Computed values

r2SCAN+D3 gives CsCl-type thallous bromide a static dielectric constant of 42.2. Measurements on TlBr (Pm-3m) find a static permittivity of 29.8 (cubic, 298 K).

DFT-LDA gives NaCl-type rubidium iodide a static dielectric constant of 4.9. Experiment gives it a static permittivity of 4.91 (290 K).

r2SCAN+D4 gives NaCl-type strontium sulphide a static dielectric constant of 10.3. In experiments on it, the static permittivity is 9.4.

HSEsol predicts that strontium yttrium tantalate in #14 has a static dielectric constant of 24.9. Measurements on Sr(Y0.5Ta0.5)O3 (alloy, perovskite) find a static permittivity of 28 (ceramic, microwave frequency).

r2SCANh gives corundum-type Mg<sub>4</sub>Ta<sub>2</sub>O<sub>9</sub> in #165 a static dielectric constant of 11.7. Experimentally, it has a static permittivity of 14 (ceramic, sintered at 1200 C).

HSEsol gives LaPO4 in P21/c a static dielectric constant of 11.4. As measured, it has a static permittivity of 10.4 (polycrystal, microwave resonance).

r2SCAN+D3 predicts that rock-salt barium monoxide in #225 has a static dielectric constant of 54.1. In the lab, BaO (Fm-3m) shows a static permittivity of 34 (rocksalt).

BLYP predicts that calcium metaniobate in #60 has a static dielectric constant of 21.8. Measurements on CaNb2O6 (Pbcn) find a static permittivity of 22.8 (298 K, component 11, at 5-500 kHz).

HSEsol predicts that BaGa<sub>2</sub>Ge<sub>2</sub>O<sub>8</sub> in #14 has a static dielectric constant of 7.1. When it is measured, the static permittivity is 7 (P21/a, ceramic, at ~13 GHz, 98% dense).

DFT-LDA predicts that bismuth oxyselenide in #139 has a static dielectric constant of 117.0. Experiment gives it a static permittivity of 150 (along c).

r2SCAN+rVV10 gives BaNd2Ti3O10 in P21/m (remark: it relaxed far from the starting structure) a static dielectric constant of 61.7. In the lab, BaNd2Ti3O10 (phase not stated) shows a static permittivity of 60 (ceramic, at 4.2 GHz).

hybrid DFT (HSE06) gives antifluorite magnesium stannide in #225 a static dielectric constant of 23.5. When Mg2Sn (Fm-3m) is measured, the static permittivity is 23.75.

HSE06+D3 predicts that double perovskite Ca<sub>2</sub>AlTaO<sub>6</sub> has a static dielectric constant of 19.4. In experiments on Ca(Al0.5Ta0.5)O3 (alloy, perovskite, P21/c), the static permittivity is 20 (ceramic, microwave frequency).

r2SCAN0 predicts that β-Ga2O3 in C2/m has a static dielectric constant of 10.2. As measured, it has a static permittivity of 10 (approximate).

r2SCAN+rVV10 predicts that aragonite (calcium carbonate) has a static dielectric constant of 8.6. Experiment gives CaCO3 (Pnma) a static permittivity of 8.67 (aragonite, at 1 MHz).

r2SCAN+D3 gives BaZnF4 in Cmc21 a static dielectric constant of 11.7.

PBEsol+U gives ilmenite nickel titanium oxide in #148 (remark: on the crystal relaxed again in that) a static dielectric constant of 19.6. In the lab, NiTiO3 (R-3) shows a static permittivity of 18 (ceramic).

r2SCAN+D4 predicts that rhombohedral praseodymium aluminate has a static dielectric constant of 23.1. In experiments on PrAlO3 (R-3c), the static permittivity is 23.2 (ceramic, at 10 GHz).

PBE+D3 gives Ba2TbNbO6 in I4/m a static dielectric constant of 46.5. In the lab, Ba(Tb0.5Nb0.5)O3 (alloy) shows a static permittivity of 39 (ceramic, microwave frequency).

PBEsol+U gives cobalt chromite spinel (remark: on the crystal relaxed again in that) a static dielectric constant of 11.0.

DFT-LDA gives magnesite (magnesium carbonate) in #167 a static dielectric constant of 6.6. Experiment gives it a static permittivity of 8.1 (298 K).

r2SCANh predicts that layered perovskite lanthanum dititanate in #4 has a static dielectric constant of 57.6. Experimentally, it has a static permittivity of 50 (ceramic).

r2SCAN+D4 predicts that Li3BO3 in P21/c has a static dielectric constant of 6.6. Experimentally, Li3BO3 (P21/c) has a static permittivity of 5 (ceramic, microwave frequency).

DFT (r2SCAN) gives rutile SnO2 in P42/mnm a static dielectric constant of 11.2. Measurements on it find a static permittivity of 12.5.